DFT results

compound, space group, system, functional, result, lab value
rock-salt YN, Fm-3m, -, mTASK, theoretical smallest direct gap 1.668 eV, "smallest direct gap 1.45 eV (powder, optical absorption edge)"
BaVSbO6, P312, at the lattice parameters of BaTaSbO6, HSE06, theoretical smallest direct gap 2.826 eV; median energy of the optical transitions 7.306 eV, -
CTe2, P42/mnm, -, rVV10, theoretical smallest direct gap 1.309 eV, -
PS3F, Pc, +2.4% biaxial strain in the (100) plane, HSE06+D3, theoretical smallest direct gap 3.462 eV; hole mass (harmonic mean over directions) 1.417 m_e, -